Computed values

Crystal  Space group  Method  Volume [Å³/atom]  lab value
fcc Cu  -  r2SCAN+rVV10  11.4  volume = 11.49 Å³/atom (180 K, diffraction)
Cs1 F6 Nb1  R-3  SevenNet-0+D3(BJ) (machine-learned potential)  18.4  volume = 18.22 Å³/atom (diffraction)
alpha-CsHF2  -  LDA  16.7  -
As1 In3 P1 Sb1  Imm2  GGA-PBEsol  29.3  -